Relaxed structures from a DFT study of Se on O's site in Sc2O3 (Ia-3)

They can include metastable forms and reference structures, such as a clean host or a free molecule. Learned potentials proposed many of the starting structures, and made any amorphous part.

A periodic cell (O47Sc32Se, charge -2), relaxed in HSE06 with forces of up to 0.25 eV/Å left:
80
Lattice="0 0 -9.8336 0 9.8336 0 9.8336 0 0" pbc="T T T"
Sc 7.293 2.094 -9.763
Sc 0.025 4.98 -9.764
Sc 0.009 9.827 -9.812
O 3.535 1.317 -8.924
O 6.267 3.641 -8.873
O 1.401 6.222 -8.91
O 8.464 8.531 -8.916
O 8.883 1.392 -8.55
O 3.609 4.092 -8.631
O 5.882 6.309 -8.567
O 4.001 8.43 -8.574
O 6.213 0.89 -8.472
O 0.927 3.513 -8.539
O 1.312 8.859 -8.462
O 8.555 5.87 -8.418
Sc 4.778 2.604 -7.663
Sc 0.048 7.329 -7.738
Sc 7.048 4.896 -7.364
Sc 2.871 9.809 -7.417
Sc 7.693 9.82 -7.412
Sc 2.226 4.783 -7.288
Sc 0.012 2.441 -7.013
Sc 4.937 7.363 -7.04
O 1.351 0.92 -6.464
O 4.165 1.206 -6.295
O 8.558 3.966 -6.271
O 3.644 5.947 -6.342
O 8.858 8.361 -6.266
O 6.226 8.847 -6.315
O 5.987 3.481 -6.206
O 0.949 6.318 -6.182
O 8.428 1.224 -5.928
O 1.3 3.67 -5.871
O 6.315 6.174 -5.893
O 3.535 8.523 -5.863
Sc 2.763 2.31 -5.29
Sc 4.838 4.794 -5.052
Sc 0.015 9.676 -5.103
Sc 7.414 2.792 -4.878
Sc 0.005 4.9 -4.888
Sc 2.483 7.013 -4.931
Sc 7.356 7.686 -4.933
Sc 4.936 9.789 -4.911
O 6.357 1.263 -3.965
O 8.441 6.234 -3.973
O 1.409 8.531 -3.991
O 3.55 3.625 -3.938
Se 0.849 1.72 -3.77
O 3.713 0.896 -3.551
O 3.962 6.294 -3.644
O 5.892 8.405 -3.625
O 8.563 8.885 -3.581
O 8.798 3.641 -3.507
O 6.185 3.954 -3.535
O 1.285 5.86 -3.512
Sc 4.921 2.442 -2.825
Sc 0.004 7.382 -2.819
Sc 7.06 0 -2.469
Sc 2.811 4.897 -2.48
Sc 7.682 4.961 -2.473
Sc 2.166 9.805 -2.458
Sc 4.912 7.363 -2.136
Sc 9.7 2.588 -1.772
O 6.193 5.903 -1.412
O 3.647 8.886 -1.394
O 8.492 0.947 -1.312
O 5.848 1.389 -1.292
O 3.98 3.517 -1.33
O 1.276 4.05 -1.309
O 8.891 6.343 -1.284
O 0.962 8.453 -1.306
O 3.529 6.214 -0.979
O 6.321 8.552 -0.953
O 1.361 1.303 -0.877
O 8.341 3.72 -0.811
Sc 4.931 0.019 -0.005
Sc 2.465 2.839 -0.003
Sc 4.931 4.921 -0.047
Sc 7.375 7.039 -0.004
Sc 2.47 7.705 -0.007

A periodic cell (O47Sc32Se, charge +1, net moment 1 μB), relaxed in HSE06 with forces of up to 0.21 eV/Å left:
80
Lattice="0 0 -9.8336 0 9.8336 0 9.8336 0 0" pbc="T T T"
Sc 7.307 2.08 -9.804
Sc 2.485 2.827 -9.812
Sc 0.001 4.997 -9.782
Sc 9.819 9.795 -9.815
O 3.544 1.289 -8.925
O 6.284 3.617 -8.882
O 1.39 6.228 -8.893
O 8.441 8.529 -8.916
O 8.886 1.389 -8.567
O 0.92 3.533 -8.564
O 5.86 6.286 -8.552
O 3.983 8.422 -8.58
O 6.192 0.918 -8.477
O 1.29 8.868 -8.457
O 3.63 3.974 -8.449
O 8.538 5.868 -8.421
Sc 4.942 2.459 -7.769
Sc 9.831 7.356 -7.749
Sc 7.032 4.9 -7.369
Sc 2.131 4.95 -7.403
Sc 2.835 9.804 -7.424
Sc 7.676 9.807 -7.418
Sc 0.014 2.435 -7.049
Sc 4.916 7.358 -7.046
O 1.34 0.926 -6.399
O 4.08 1.333 -6.288
O 8.562 3.942 -6.266
O 3.64 5.856 -6.306
O 8.824 8.358 -6.27
O 6.189 8.866 -6.315
O 5.864 3.509 -6.205
O 0.944 6.328 -6.203
O 1.465 3.675 -5.963
O 8.404 1.217 -5.946
O 6.315 6.19 -5.876
O 3.524 8.527 -5.883
Sc 2.694 2.242 -5.159
Sc 9.807 9.647 -5.124
Sc 7.368 2.76 -4.935
Sc 0.037 4.924 -4.931
Sc 4.96 4.938 -4.911
Sc 2.483 7.021 -4.924
Sc 7.344 7.691 -4.919
Sc 4.913 9.79 -4.926
O 6.285 1.27 -3.986
O 3.59 3.654 -4.017
O 8.454 6.176 -3.985
O 1.392 8.591 -3.991
Se 0.623 1.864 -3.817
O 3.557 0.97 -3.602
O 3.982 6.306 -3.627
O 5.855 8.429 -3.632
O 8.544 8.867 -3.591
O 8.895 3.51 -3.536
O 6.241 3.959 -3.534
O 1.298 5.868 -3.537
Sc 4.916 2.455 -2.825
Sc 9.828 7.379 -2.822
Sc 2.803 4.907 -2.464
Sc 7.042 9.831 -2.48
Sc 7.709 4.943 -2.44
Sc 2.148 9.796 -2.416
Sc 4.922 7.361 -2.116
Sc 9.745 2.563 -1.643
O 6.198 5.858 -1.4
O 3.623 8.891 -1.419
O 8.493 0.936 -1.32
O 5.831 1.377 -1.312
O 3.969 3.528 -1.311
O 1.29 4.054 -1.301
O 8.881 6.339 -1.292
O 0.955 8.443 -1.306
O 3.527 6.203 -0.951
O 6.303 8.538 -0.96
O 1.386 1.286 -0.902
O 8.351 3.715 -0.817
Sc 4.917 4.919 -0.011
Sc 7.358 7.028 -0.005
Sc 2.463 7.713 -0.011
Sc 4.915 9.823 -0.03

A periodic cell (O47Sc32Se, charge +6), relaxed in DD-RSH-CAM with forces of up to 0.25 eV/Å left:
80
Lattice="0 0 -9.8336 0 9.8336 0 9.8336 0 0" pbc="T T T"
Sc 0.007 0.009 -9.786
Sc 7.361 2.112 -9.772
Sc 2.447 2.826 -9.831
Sc 0.002 4.921 -9.811
Sc 4.912 4.924 -9.808
Sc 7.348 6.971 -9.831
Sc 2.478 7.666 -9.778
Sc 4.88 9.827 -9.794
O 8.444 8.524 -8.956
O 3.526 1.324 -8.934
O 6.295 3.62 -8.892
O 1.357 6.204 -8.863
O 6.199 0.93 -8.471
O 0.955 3.518 -8.53
O 8.499 5.807 -8.484
O 5.839 6.287 -8.524
O 3.942 8.467 -8.515
O 8.873 1.357 -8.428
O 3.619 3.982 -8.438
O 1.219 8.922 -8.137
Sc 4.956 2.494 -7.762
Sc 9.729 7.261 -7.842
Sc 2.914 0.086 -7.479
Sc 7.662 9.733 -7.474
Sc 7.008 4.925 -7.41
Sc 2.161 4.951 -7.397
Sc 4.893 7.326 -7.068
Sc 0.097 2.516 -7.028
O 8.582 3.987 -6.297
O 3.633 5.866 -6.26
O 8.808 8.385 -6.3
O 6.115 8.876 -6.283
O 1.4 1.006 -6.166
O 4.097 1.366 -6.234
O 5.853 3.565 -6.211
O 0.956 6.584 -6.134
O 1.438 3.716 -5.864
O 6.302 6.204 -5.859
O 3.323 8.578 -5.841
Sc 0.823 8.952 -5.808
O 8.532 1.195 -5.697
Sc 2.712 2.245 -5.087
Sc 7.356 3.117 -4.957
Sc 7.302 7.692 -4.978
Sc 4.929 4.95 -4.895
Sc 0.042 5.005 -4.911
Sc 4.752 9.674 -4.946
Sc 2.57 6.917 -4.822
Se 8.716 0.866 -4.054
O 3.559 3.672 -3.939
O 8.477 6.31 -3.932
O 1.392 8.581 -3.922
O 7.116 1.33 -3.784
O 8.505 9.077 -3.688
O 3.586 1.015 -3.577
O 8.994 3.556 -3.626
O 4.028 6.29 -3.576
O 5.859 8.55 -3.567
O 6.219 3.95 -3.521
O 1.319 5.881 -3.494
Sc 4.838 2.565 -2.689
Sc 0.087 7.317 -2.737
Sc 2.799 4.936 -2.4
Sc 7.724 4.982 -2.423
Sc 2.22 9.726 -2.353
Sc 6.907 9.731 -2.164
Sc 4.912 7.334 -2.064
Sc 9.756 2.609 -1.949
O 6.21 5.844 -1.376
O 3.635 8.858 -1.351
O 8.528 0.898 -1.331
O 5.811 1.342 -1.318
O 3.949 3.554 -1.267
O 1.277 4.003 -1.346
O 8.903 6.307 -1.282
O 0.979 8.445 -1.194
O 1.371 1.319 -1.144
O 8.433 3.632 -0.912
O 3.526 6.212 -0.904
O 6.228 8.479 -0.824

A periodic cell (O47Sc32Se, charge +5, net moment 1 μB), relaxed in DD-RSH-CAM with forces of up to 0.10 eV/Å left:
80
Lattice="0 0 -9.8336 0 9.8336 0 9.8336 0 0" pbc="T T T"
Sc 4.949 0.005 -9.816
Sc 9.819 0.012 -9.803
Sc 7.35 2.115 -9.765
Sc 0.005 4.918 -9.81
Sc 4.92 4.927 -9.811
Sc 2.497 7.677 -9.767
O 3.557 1.335 -8.964
O 6.304 3.633 -8.87
O 1.363 6.209 -8.867
O 8.444 8.529 -8.916
O 0.962 3.528 -8.526
O 8.502 5.803 -8.462
O 5.845 6.309 -8.513
O 3.987 8.485 -8.524
O 6.217 0.939 -8.435
O 8.882 1.353 -8.409
O 3.616 3.993 -8.436
O 1.268 8.905 -8.16
Sc 4.96 2.517 -7.757
Sc 9.727 7.254 -7.841
Sc 2.967 0.105 -7.503
Sc 7.015 4.906 -7.366
Sc 2.16 4.965 -7.387
Sc 7.682 9.743 -7.439
Sc 0.063 2.549 -7.044
Sc 4.903 7.352 -7.044
O 4.059 1.399 -6.26
O 8.541 3.927 -6.254
O 8.884 8.432 -6.256
O 6.144 8.885 -6.284
O 1.353 1.018 -6.201
O 5.851 3.557 -6.184
O 3.652 5.865 -6.249
O 0.979 6.555 -6.15
O 1.409 3.721 -5.862
O 6.321 6.222 -5.855
O 3.277 8.585 -5.852
Sc 1.007 8.865 -5.884
O 8.413 1.213 -5.568
Sc 2.687 2.255 -5.098
Sc 7.31 7.705 -4.959
Sc 4.966 4.943 -4.883
Sc 9.831 4.96 -4.899
Sc 4.887 9.83 -4.886
Sc 7.268 2.917 -4.844
Sc 2.604 6.884 -4.797
Se 9.298 0.587 -4.284
O 3.573 3.669 -3.969
O 6.202 1.331 -3.946
O 8.489 6.311 -3.92
O 1.37 8.541 -3.898
O 3.419 1.016 -3.593
O 8.96 3.518 -3.598
O 4.042 6.276 -3.553
O 5.863 8.477 -3.603
O 8.454 9.135 -3.618
O 6.234 4.004 -3.491
O 1.321 5.847 -3.492
Sc 4.869 2.502 -2.776
Sc 0.095 7.279 -2.718
Sc 2.831 4.911 -2.391
Sc 7.72 4.977 -2.414
Sc 6.875 0.072 -2.35
Sc 2.225 9.722 -2.336
Sc 4.955 7.357 -2.067
Sc 9.72 2.588 -1.947
O 6.225 5.867 -1.355
O 3.661 8.87 -1.351
O 8.508 0.944 -1.327
O 5.82 1.414 -1.26
O 3.961 3.558 -1.276
O 1.274 3.994 -1.349
O 8.906 6.303 -1.263
O 0.978 8.434 -1.182
O 1.35 1.304 -1.117
O 8.427 3.643 -0.891
O 3.538 6.223 -0.897
O 6.299 8.553 -0.919
Sc 2.472 2.835 -0.022
Sc 7.34 7.011 0

A periodic cell (O47Sc32Se, charge +4), relaxed in DD-RSH-CAM:
80
Lattice="0 0 -9.8336 0 9.8336 0 9.8336 0 0" pbc="T T T"
Sc 4.956 0.004 -9.817
Sc 9.814 0.009 -9.793
Sc 7.355 2.11 -9.764
Sc 0.002 4.909 -9.819
Sc 4.918 4.928 -9.812
Sc 7.348 7.015 -9.831
Sc 2.49 7.68 -9.765
O 3.559 1.331 -8.968
O 6.304 3.639 -8.87
O 1.368 6.203 -8.869
O 8.44 8.534 -8.906
O 0.957 3.53 -8.527
O 8.509 5.81 -8.464
O 5.846 6.311 -8.512
O 3.99 8.474 -8.529
O 6.22 0.939 -8.432
O 8.883 1.361 -8.408
O 3.613 3.99 -8.437
O 1.264 8.903 -8.188
Sc 4.964 2.515 -7.759
Sc 9.745 7.27 -7.824
Sc 2.955 0.097 -7.499
Sc 7.021 4.913 -7.361
Sc 2.153 4.963 -7.385
Sc 7.694 9.763 -7.407
Sc 0.06 2.538 -7.037
Sc 4.906 7.357 -7.038
O 1.414 1.048 -6.296
O 4.081 1.401 -6.262
O 8.543 3.939 -6.259
O 3.655 5.864 -6.259
O 8.87 8.409 -6.263
O 6.144 8.889 -6.28
O 5.86 3.558 -6.185
O 0.973 6.536 -6.146
O 1.407 3.72 -5.855
O 3.29 8.595 -5.852
O 6.324 6.227 -5.849
Sc 0.947 8.963 -5.787
O 8.398 1.235 -5.61
Sc 2.693 2.255 -5.115
Sc 4.972 4.943 -4.883
Sc 9.825 4.971 -4.898
Sc 7.325 7.722 -4.946
Sc 4.881 9.827 -4.889
Sc 7.295 2.898 -4.845
Sc 2.588 6.891 -4.803
Se 9.313 0.589 -4.268
O 3.575 3.667 -3.976
O 6.189 1.326 -3.944
O 8.481 6.316 -3.922
O 1.455 8.476 -3.866
O 3.403 1.017 -3.601
O 8.938 3.588 -3.59
O 4.038 6.27 -3.555
O 5.849 8.476 -3.603
O 8.468 9.076 -3.562
O 6.229 3.997 -3.489
O 1.312 5.834 -3.492
Sc 4.873 2.5 -2.779
Sc 0.083 7.299 -2.731
Sc 6.9 0.067 -2.367
Sc 2.82 4.906 -2.399
Sc 7.725 4.976 -2.424
Sc 2.221 9.713 -2.339
Sc 4.95 7.357 -2.069
Sc 9.692 2.551 -1.99
O 1.264 3.974 -1.362
O 6.22 5.869 -1.352
O 8.492 0.938 -1.28
O 5.82 1.413 -1.261
O 3.955 3.556 -1.277
O 8.907 6.303 -1.265
O 3.66 8.872 -1.347
O 0.973 8.433 -1.181
O 1.342 1.299 -1.121
O 8.425 3.633 -0.903
O 3.531 6.221 -0.9
O 6.301 8.551 -0.925
Sc 2.458 2.827 -0.026

A periodic cell (O47Sc32Se, charge +3, net moment 1 μB), relaxed in DD-RSH-CAM:
80
Lattice="0 0 -9.8336 0 9.8336 0 9.8336 0 0" pbc="T T T"
Sc 4.947 0.012 -9.826
Sc 9.805 0.008 -9.791
Sc 7.36 2.111 -9.773
Sc 0.001 4.904 -9.815
Sc 4.922 4.929 -9.814
Sc 7.357 7.025 -9.832
Sc 2.488 7.686 -9.772
O 3.554 1.329 -8.955
O 6.306 3.646 -8.872
O 1.369 6.207 -8.871
O 8.446 8.533 -8.9
O 8.906 1.383 -8.494
O 0.955 3.538 -8.527
O 8.511 5.822 -8.471
O 5.849 6.319 -8.515
O 3.987 8.476 -8.534
O 6.213 0.948 -8.444
O 3.617 3.991 -8.439
O 1.256 8.907 -8.195
Sc 4.966 2.514 -7.753
Sc 9.754 7.281 -7.812
Sc 2.937 0.082 -7.485
Sc 7.025 4.926 -7.356
Sc 2.142 4.951 -7.384
Sc 7.695 9.82 -7.381
Sc 0.008 2.516 -7.018
Sc 4.911 7.367 -7.033
O 1.409 1.042 -6.287
O 4.068 1.407 -6.258
O 8.552 4.021 -6.26
O 3.663 5.857 -6.269
O 6.149 8.893 -6.274
O 5.87 3.562 -6.192
O 0.972 6.514 -6.151
O 8.852 8.397 -6.243
O 8.348 1.382 -5.941
O 1.405 3.706 -5.859
O 3.322 8.592 -5.856
O 6.324 6.24 -5.841
Sc 0.857 9.037 -5.71
Sc 2.67 2.246 -5.105
Sc 7.342 2.846 -4.88
Sc 4.987 4.932 -4.884
Sc 9.831 4.968 -4.899
Sc 7.341 7.717 -4.922
Sc 4.881 9.825 -4.895
Sc 2.583 6.895 -4.825
Se 9.235 0.596 -4.06
O 6.168 1.312 -3.96
O 3.576 3.665 -3.98
O 8.477 6.281 -3.925
O 1.481 8.447 -3.88
O 3.398 1.014 -3.598
O 8.965 3.568 -3.597
O 4.045 6.273 -3.565
O 5.869 8.477 -3.603
O 6.24 3.979 -3.497
O 1.328 5.824 -3.498
O 8.573 8.916 -3.349
Sc 4.88 2.494 -2.793
Sc 0.082 7.293 -2.717
Sc 6.92 0.064 -2.377
Sc 2.825 4.907 -2.407
Sc 7.727 4.958 -2.436
Sc 2.184 9.723 -2.359
Sc 4.948 7.363 -2.073
Sc 9.701 2.531 -1.983
O 1.271 3.974 -1.362
O 6.222 5.871 -1.36
O 3.648 8.883 -1.363
O 8.482 0.938 -1.265
O 5.82 1.409 -1.275
O 3.96 3.555 -1.279
O 8.907 6.29 -1.264
O 0.981 8.424 -1.183
O 1.349 1.299 -1.091
O 8.424 3.632 -0.912
O 3.535 6.225 -0.905
O 6.292 8.554 -0.925
Sc 2.453 2.827 -0.017

A periodic cell (O47Sc32Se, charge +2), relaxed in DD-RSH-CAM with forces of up to 0.11 eV/Å left:
80
Lattice="0 0 -9.8336 0 9.8336 0 9.8336 0 0" pbc="T T T"
Sc 7.304 2.081 -9.795
Sc 2.524 2.833 -9.795
Sc 4.927 4.925 -9.825
Sc 0.018 5.009 -9.771
Sc 7.364 7.041 -9.809
Sc 2.478 7.707 -9.813
Sc 9.822 9.766 -9.784
O 3.561 1.297 -8.898
O 6.295 3.619 -8.873
O 1.398 6.232 -8.872
O 8.449 8.526 -8.882
O 8.899 1.389 -8.559
O 0.935 3.533 -8.565
O 3.985 8.436 -8.551
O 6.208 0.926 -8.463
O 5.872 6.288 -8.535
O 3.643 3.979 -8.443
O 8.549 5.87 -8.411
O 1.297 8.872 -8.428
Sc 4.95 2.459 -7.76
Sc 0.003 7.364 -7.732
Sc 7.043 4.911 -7.366
Sc 2.16 4.96 -7.399
Sc 2.833 9.815 -7.396
Sc 7.677 9.806 -7.398
Sc 0.023 2.444 -7.052
Sc 4.926 7.369 -7.031
O 1.35 0.946 -6.32
O 4.084 1.346 -6.269
O 3.649 5.873 -6.278
O 6.196 8.87 -6.281
O 5.863 3.524 -6.206
O 8.563 3.939 -6.241
O 0.965 6.348 -6.197
O 8.827 8.359 -6.247
O 1.467 3.698 -5.963
O 8.413 1.222 -5.933
O 6.326 6.198 -5.867
O 3.531 8.536 -5.865
Sc 2.717 2.282 -5.156
Sc 9.784 9.647 -5.1
Sc 7.31 2.734 -4.987
Sc 0.061 4.995 -4.986
Sc 4.976 4.959 -4.897
Sc 2.502 7.045 -4.901
Sc 7.34 7.688 -4.898
Sc 4.903 9.791 -4.91
O 6.253 1.269 -3.975
O 3.632 3.669 -4
O 1.382 8.639 -3.953
O 8.468 6.128 -3.95
Se 0.516 2.023 -3.822
O 3.469 1.009 -3.595
O 9.073 3.29 -3.608
O 3.992 6.312 -3.606
O 5.855 8.44 -3.608
O 8.539 8.85 -3.574
O 6.33 3.936 -3.536
O 1.309 5.884 -3.541
Sc 4.922 2.461 -2.809
Sc 0.004 7.379 -2.794
Sc 7.038 9.826 -2.458
Sc 2.815 4.921 -2.448
Sc 7.692 4.97 -2.379
Sc 2.174 9.773 -2.356
Sc 4.93 7.368 -2.097
Sc 9.796 2.513 -1.536
O 6.216 5.863 -1.383
O 3.639 8.886 -1.389
O 8.507 0.925 -1.298
O 5.839 1.369 -1.305
O 3.988 3.545 -1.304
O 1.309 4.041 -1.288
O 8.881 6.341 -1.27
O 0.969 8.428 -1.275
O 1.412 1.262 -0.873
O 3.546 6.21 -0.934
O 6.306 8.537 -0.942
O 8.372 3.708 -0.842
Sc 4.927 9.823 0

A periodic cell (O47Sc32Se), relaxed in DD-RSH-CAM with forces of up to 0.28 eV/Å left:
80
Lattice="0 0 -9.8336 0 9.8336 0 9.8336 0 0" pbc="T T T"
Sc 7.322 2.091 -9.797
Sc 2.459 2.817 -9.81
Sc 9.824 4.986 -9.778
Sc 7.357 7.033 -9.829
Sc 0 9.823 -9.825
O 3.554 1.288 -8.919
O 6.276 3.616 -8.869
O 1.383 6.225 -8.89
O 8.454 8.531 -8.917
O 8.883 1.386 -8.554
O 3.99 8.42 -8.572
O 6.2 0.924 -8.475
O 0.915 3.544 -8.545
O 5.862 6.278 -8.534
O 1.302 8.859 -8.467
O 3.621 3.965 -8.443
O 8.531 5.871 -8.418
Sc 4.944 2.457 -7.758
Sc 0.002 7.353 -7.747
Sc 2.115 4.937 -7.388
Sc 7.034 4.895 -7.354
Sc 2.848 9.796 -7.426
Sc 7.688 9.814 -7.414
Sc 0.017 2.426 -7.027
Sc 4.918 7.354 -7.034
O 1.347 0.913 -6.438
O 4.085 1.317 -6.288
O 8.564 3.94 -6.253
O 3.638 5.848 -6.305
O 8.826 8.36 -6.281
O 6.202 8.857 -6.319
O 5.874 3.511 -6.197
O 0.943 6.309 -6.202
O 8.413 1.22 -5.945
O 1.463 3.656 -5.949
O 6.309 6.188 -5.865
O 3.539 8.515 -5.876
Sc 2.692 2.212 -5.138
Sc 9.832 9.638 -5.123
Sc 7.411 2.782 -4.877
Sc 0.021 4.88 -4.874
Sc 4.952 4.92 -4.907
Sc 2.478 6.997 -4.924
Sc 7.359 7.697 -4.922
Sc 4.941 9.796 -4.922
O 6.323 1.278 -3.969
O 3.583 3.636 -4.009
O 8.464 6.226 -3.986
O 1.399 8.514 -3.999
Se 0.741 1.697 -3.773
O 3.66 0.933 -3.588
O 3.98 6.291 -3.617
O 5.871 8.429 -3.626
O 8.55 8.87 -3.593
O 8.787 3.65 -3.495
O 6.192 3.973 -3.522
O 1.303 5.845 -3.529
Sc 4.923 2.446 -2.816
Sc 0.001 7.378 -2.822
Sc 7.06 0.001 -2.475
Sc 2.802 4.893 -2.459
Sc 7.691 4.972 -2.453
Sc 2.15 9.795 -2.453
Sc 4.918 7.365 -2.111
Sc 9.708 2.609 -1.751
O 6.176 5.878 -1.367
O 3.634 8.878 -1.396
O 8.492 0.961 -1.314
O 5.843 1.377 -1.302
O 3.96 3.524 -1.302
O 1.28 4.053 -1.291
O 8.874 6.344 -1.284
O 0.962 8.456 -1.312
O 6.308 8.542 -0.957
O 1.364 1.309 -0.878
O 3.521 6.2 -0.948
O 8.347 3.723 -0.805
Sc 4.907 4.918 0.001
Sc 2.461 7.715 -0.014
Sc 4.92 9.825 -0.03

A periodic cell (O47Sc32Se, charge -2), relaxed in DD-RSH-CAM:
80
Lattice="0 0 -9.8336 0 9.8336 0 9.8336 0 0" pbc="T T T"
Sc 7.291 2.093 -9.764
Sc 0.024 4.981 -9.766
Sc 0.01 9.827 -9.813
O 3.544 1.322 -8.916
O 6.26 3.636 -8.869
O 1.388 6.229 -8.916
O 8.471 8.528 -8.911
O 8.88 1.385 -8.55
O 3.607 4.091 -8.64
O 5.885 6.303 -8.564
O 3.996 8.436 -8.571
O 6.222 0.884 -8.482
O 0.932 3.52 -8.538
O 1.315 8.855 -8.468
O 8.549 5.871 -8.424
Sc 4.773 2.609 -7.657
Sc 0.047 7.328 -7.738
Sc 7.049 4.895 -7.364
Sc 2.868 9.812 -7.416
Sc 7.692 9.819 -7.412
Sc 2.234 4.777 -7.289
Sc 0.01 2.441 -7.021
Sc 4.937 7.366 -7.043
O 1.349 0.927 -6.467
O 4.158 1.206 -6.291
O 8.553 3.962 -6.266
O 3.641 5.951 -6.338
O 8.856 8.364 -6.272
O 6.229 8.843 -6.306
O 5.987 3.488 -6.206
O 0.953 6.314 -6.187
O 8.435 1.226 -5.932
O 1.292 3.67 -5.877
O 6.309 6.178 -5.898
O 3.542 8.522 -5.864
Sc 2.763 2.325 -5.297
Sc 0.007 9.672 -5.105
Sc 4.843 4.801 -5.047
Sc 7.415 2.79 -4.876
Sc 0.002 4.903 -4.89
Sc 2.479 7.015 -4.932
Sc 7.357 7.684 -4.933
Sc 4.938 9.789 -4.907
O 6.356 1.264 -3.96
O 8.444 6.239 -3.969
O 1.401 8.525 -3.989
O 3.559 3.623 -3.939
Se 0.857 1.721 -3.761
O 3.956 6.289 -3.642
O 5.897 8.409 -3.623
O 8.559 8.879 -3.587
O 3.718 0.889 -3.542
O 8.793 3.649 -3.506
O 6.188 3.952 -3.541
O 1.286 5.86 -3.517
Sc 4.92 2.439 -2.824
Sc 0.005 7.381 -2.817
Sc 7.063 0 -2.468
Sc 2.808 4.898 -2.481
Sc 7.681 4.962 -2.474
Sc 2.173 9.794 -2.451
Sc 4.914 7.362 -2.138
Sc 9.701 2.591 -1.775
O 6.199 5.907 -1.408
O 3.646 8.877 -1.383
O 8.49 0.953 -1.305
O 5.851 1.382 -1.296
O 3.976 3.524 -1.336
O 1.278 4.046 -1.301
O 8.883 6.34 -1.288
O 0.965 8.455 -1.309
O 3.538 6.215 -0.983
O 6.314 8.548 -0.958
O 1.352 1.306 -0.87
O 8.347 3.714 -0.813
Sc 4.933 0.02 -0.002
Sc 2.465 2.836 -0.004
Sc 4.934 4.922 -0.05
Sc 7.375 7.044 -0.003
Sc 2.469 7.702 -0.007

A periodic cell (O47Sc32Se, charge +1, net moment 1 μB), relaxed in DD-RSH-CAM with forces of up to 0.15 eV/Å left:
80
Lattice="0 0 -9.8336 0 9.8336 0 9.8336 0 0" pbc="T T T"
Sc 7.306 2.083 -9.804
Sc 2.488 2.826 -9.81
Sc 0.002 5.001 -9.783
Sc 9.822 9.791 -9.812
O 3.551 1.292 -8.918
O 6.279 3.616 -8.88
O 1.389 6.23 -8.892
O 8.448 8.524 -8.911
O 8.884 1.383 -8.567
O 0.92 3.538 -8.565
O 3.977 8.427 -8.579
O 6.196 0.922 -8.481
O 3.63 3.972 -8.459
O 5.865 6.278 -8.548
O 1.295 8.863 -8.462
O 8.536 5.873 -8.426
Sc 4.941 2.46 -7.766
Sc 0.002 7.355 -7.747
Sc 2.136 4.946 -7.405
Sc 7.038 4.897 -7.37
Sc 2.829 9.806 -7.422
Sc 7.676 9.806 -7.419
Sc 0.017 2.429 -7.052
Sc 4.915 7.36 -7.049
O 1.339 0.925 -6.39
O 4.08 1.329 -6.29
O 8.564 3.935 -6.262
O 3.638 5.863 -6.302
O 8.818 8.353 -6.276
O 6.192 8.86 -6.31
O 5.874 3.513 -6.21
O 0.948 6.317 -6.207
O 8.4 1.215 -5.954
O 1.47 3.671 -5.971
O 6.31 6.192 -5.882
O 3.533 8.526 -5.886
Sc 2.699 2.237 -5.154
Sc 9.8 9.637 -5.127
Sc 7.369 2.757 -4.936
Sc 0.041 4.923 -4.934
Sc 4.959 4.934 -4.914
Sc 2.482 7.027 -4.926
Sc 7.343 7.687 -4.918
Sc 4.915 9.791 -4.923
O 6.285 1.273 -3.981
O 3.599 3.649 -4.014
O 8.459 6.176 -3.98
O 1.385 8.586 -3.988
Se 0.603 1.872 -3.806
O 3.563 0.972 -3.603
O 3.98 6.3 -3.627
O 5.859 8.434 -3.628
O 8.538 8.86 -3.595
O 8.881 3.529 -3.533
O 6.247 3.958 -3.538
O 1.303 5.87 -3.544
Sc 4.918 2.453 -2.825
Sc 9.829 7.378 -2.825
Sc 2.803 4.911 -2.465
Sc 7.043 9.829 -2.477
Sc 7.699 4.954 -2.432
Sc 2.145 9.803 -2.424
Sc 4.916 7.365 -2.121
Sc 9.749 2.559 -1.633
O 6.198 5.867 -1.393
O 3.617 8.892 -1.417
O 8.49 0.936 -1.308
O 5.835 1.37 -1.316
O 3.966 3.535 -1.317
O 1.295 4.05 -1.292
O 8.875 6.339 -1.294
O 0.957 8.45 -1.315
O 3.534 6.208 -0.953
O 6.293 8.534 -0.961
O 1.38 1.288 -0.897
O 8.354 3.716 -0.819
Sc 4.916 4.919 -0.012
Sc 7.357 7.033 -0.002
Sc 2.459 7.714 -0.017
Sc 4.911 9.825 -0.031
